Q: What does r²SCAN+U+rVV10 shifted to the HSE06 gap give for Br6Cl2Fe2Tl in P-3?
A: The refractive index at 589 nm (across c) is 3.03 and the refractive index at 589 nm (along c) is 2.94.

Task: estimate the r²SCAN+rVV10 shifted to the HSE06 gap result for CeCl6RbTl in P-31c.
Answer: refractive index at 589 nm (across c) 1.96 and refractive index at 589 nm (along c) 1.90

Q: What does r²SCAN shifted to the HSE06 gap give for Gd(OH)2Cl in P21/m?
A: The refractive index at 589 nm (nearly perpendicular to the bc plane) is 1.79, the refractive index at 589 nm (along b) is 1.83 and the refractive index at 589 nm (at 5° from c) is 1.83.

Task: estimate the r²SCAN shifted to the HSE06 gap result for AgS3SrY in P21/m.
Answer: refractive index at 589 nm (at 34° from c) 2.49, refractive index at 589 nm (along b) 2.52 and refractive index at 589 nm (at 48° from a) 2.53

Task: estimate the r²SCAN shifted to the HSE06 gap result for CrKP2S7 in C2.
Answer: refractive index at 589 nm (perpendicular to the ab plane) 2.23, refractive index at 589 nm (along b) 2.41 and refractive index at 589 nm (along a) 2.46

Task: estimate the r²SCAN+rVV10 shifted to the HSE06 gap result for Ag2PaRb2Te4 in C2/m.
Answer: refractive index at 589 nm (nearly perpendicular to the ab plane) 2.77, refractive index at 589 nm (along b) 3.01 and refractive index at 589 nm (at 3° from a) 3.15

Task: estimate the r²SCAN shifted to the HSE06 gap result for La2O6W in Pbca.
Answer: refractive index at 589 nm (along a) 2.16, refractive index at 589 nm (along b) 2.17 and refractive index at 589 nm (along c) 2.16

Task: estimate the r²SCAN+rVV10 shifted to the HSE06 gap result for H6Si2O in P212121.
Answer: refractive index at 589 nm (along a) 1.59, refractive index at 589 nm (along b) 1.60 and refractive index at 589 nm (along c) 1.59

Task: estimate the r²SCAN+U shifted to the HSE06 gap result for Ba3Mo2O9Y in Cm.
Answer: refractive index at 589 nm (along b) 1.79, refractive index at 589 nm (at 35° from a) 1.65 and refractive index at 589 nm (at 36° from c) 1.60

Q: What does r²SCAN shifted to the HSE06 gap give for Li4NpSc3Se8 in R-3m?
A: The refractive index at 589 nm (across c) is 3.23 and the refractive index at 589 nm (along c) is 2.60.

Task: estimate the r²SCAN shifted to the HSE06 gap result for Cu2O5S in C2/m.
Answer: refractive index at 589 nm (along c) 1.84, refractive index at 589 nm (along b) 1.95 and refractive index at 589 nm (perpendicular to the bc plane) 1.98
Experiment gives it a refractive index of 1.715 (at 589 nm, least principal value) and a refractive index of 1.715 (dolerophanite, at 589 nm, least principal value).

Q: What does r²SCAN+rVV10 shifted to the HSE06 gap give for ordered Mg0.75Hg0.25Se in Pmn21?
A: The refractive index at 589 nm (along a) is 2.47, the refractive index at 589 nm (along b) is 2.43 and the refractive index at 589 nm (along c) is 2.46.

Q: What does r²SCAN+rVV10 shifted to the HSE06 gap give for C3H5N9O4 in P21/m?
A: The refractive index at 589 nm (along b) is 1.50, the refractive index at 589 nm (at 26° from a) is 2.05 and the refractive index at 589 nm (at 45° from c) is 2.67.

Q: What does r²SCAN+rVV10 shifted to the HSE06 gap give for (H3O)2GeF6·2H2O in P21/c?
A: The refractive index at 589 nm (along b) is 1.40, the refractive index at 589 nm (at 3° from c) is 1.40 and the refractive index at 589 nm (nearly perpendicular to the bc plane) is 1.42.

Q: What does r²SCAN+rVV10 shifted to the HSE06 gap give for C12H10Cl2N2O2 in P-1?
A: The refractive index at 589 nm (at 19° from b) is 1.67, the refractive index at 589 nm (at 46° from c) is 1.84 and the refractive index at 589 nm (at 43° from a) is 1.88.

Q: What does r²SCAN+rVV10 shifted to the HSE06 gap give for C6H4HgN4S2 in C2/c?
A: The refractive index at 589 nm (at 11° from a) is 1.83, the refractive index at 589 nm (along b) is 2.00 and the refractive index at 589 nm (at 18° from c) is 2.15.

Task: estimate the r²SCAN shifted to the HSE06 gap result for Ca2Ag3F7 in Cmc21.
Answer: refractive index at 589 nm (along a) 1.61, refractive index at 589 nm (along b) 1.64 and refractive index at 589 nm (along c) 1.62

Q: What does r²SCAN+U shifted to the HSE06 gap give for B5CoLaO10 in P21/c?
A: The refractive index at 589 nm (at 12° from a) is 1.76, the refractive index at 589 nm (along b) is 1.78 and the refractive index at 589 nm (at 53° from c) is 1.80.

Task: estimate the r²SCAN shifted to the HSE06 gap result for O2P2S6Sr3 in P-3m1.
Answer: refractive index at 589 nm (across c) 2.15 and refractive index at 589 nm (along c) 2.01

Task: estimate the r²SCAN+rVV10 shifted to the HSE06 gap result for AuCl3Tl in C2/m.
Answer: refractive index at 589 nm (at 31° from c) 2.01, refractive index at 589 nm (along b) 2.62 and refractive index at 589 nm (at 34° from a) 2.77

Q: What does r²SCAN+rVV10 shifted to the HSE06 gap give for C12H10Cl2N2S2 in Cc?
A: The refractive index at 589 nm (perpendicular to the ab plane) is 1.84, the refractive index at 589 nm (along a) is 2.06 and the refractive index at 589 nm (along b) is 2.26.

Task: estimate the r²SCAN+rVV10 shifted to the HSE06 gap result for AsBa2SbZn in P21/m.
Answer: refractive index at 589 nm (at 48° from a) 3.44, refractive index at 589 nm (at 31° from c) 3.58 and refractive index at 589 nm (along b) 4.04

Task: estimate the r²SCAN+rVV10 shifted to the HSE06 gap result for F6Hg3O2Pu in Cmmm.
Answer: refractive index at 589 nm (along a) 1.96, refractive index at 589 nm (along b) 2.04 and refractive index at 589 nm (along c) 1.76

Task: estimate the r²SCAN+rVV10 shifted to the HSE06 gap result for Br5IRb2Zr in I4mm.
Answer: refractive index at 589 nm (across c) 2.03 and refractive index at 589 nm (along c) 2.07